Simulation summary

In experiments on RuO2 (Pa-3), the C44 is 144 GPa (Brillouin scattering). With r²SCAN, we obtain for RuO2 [Pa-3, #205] a density of states within about 0.4 eV of the Fermi level of 0.468 states/eV per atom, a shear modulus (Hill average) of 165.3 GPa, a Young's modulus (Hill average) of 421.6 GPa, an elastic constant C11 of 509.3 GPa, an elastic constant C12 of 213.6 GPa and an elastic constant C44 of 178.1 GPa.
Calculations on HfSnSSe3 [P3m1] (-1% biaxial strain in the (0001) plane) with PBE0 yield a calculated smallest direct gap of 2.759 eV.
With PET-OMat-S (machine-learned potential), we obtain for TiHfS4 [P2_1/m, #11] a formation energy of -1.33 eV per atom.
With TPSS, we obtain for ZrCl4 [P2/c] a calculated band gap of 3.75 eV.